Computed values

formula & symmetry & method & mean atomic volume [Å3/atom] & experimental value \\
\hline
CsPt₂S₃ & R3̄m & r2SCAN+rVV10 & 25.2 & - \\
Cd(OH)F·2H₂O & Cm & r2SCAN+D4 & 9.3 & - \\
Au₃SeCl & R3m & r2SCAN+rVV10 & 24.8 & - \\
Cd2As3I & C2/c & r2SCAN+D4 & 26.8 & volume 26.35 Å³/atom (diffraction) \\